Q: What does DFT (r2SCAN) give for MnGaB (space group Cmmm, #65)?
A: The bulk modulus is 133 GPa.

Task: estimate the DFT (r2SCAN) result for ordered FeSe₀.₅S₁.₅ (space group P2₁, #4).
Answer: energy of formation -0.42 eV per atom

Task: estimate the DFT (r2SCAN) result for Li₂MgMnN₂ (space group P4/nmm, #129).
Answer: energy of formation -0.60 eV per atom

Task: estimate the HSEsol result for vacancy-ordered double perovskite Rb₂PdI₆.
Answer: volume 38.5 Å³ per atom
In the lab, it shows a volume of 38.87 Å³/atom (diffraction).

Q: What does r2SCAN+rVV10 give for TlCl3 (space group P63/m)?
A: The volume is 26.2 Å³ per atom.

Task: estimate the r2SCAN+rVV10 result for NaNiF₃ (space group Pm-3m, #221).
Answer: volume 11.9 Å³ per atom
In experiments on NaNiF3 (Pnma), the volume is 11.42 Å³/atom (293 K, diffraction).

Q: What does DFT (r2SCAN) give for Na₅Al₄F₁₇ (space group Immm, #71)?
A: The energy of formation is -3.50 eV per atom.

Q: What does r2SCAN linear response, Monte Carlo give for BaFe4O7 (space group P-31c)?
A: The Néel temperature by linear response is 972 K.
Measurements on BaFe4O7 (phase not stated) find a Néel temperature of 945 K (Mossbauer spectroscopy).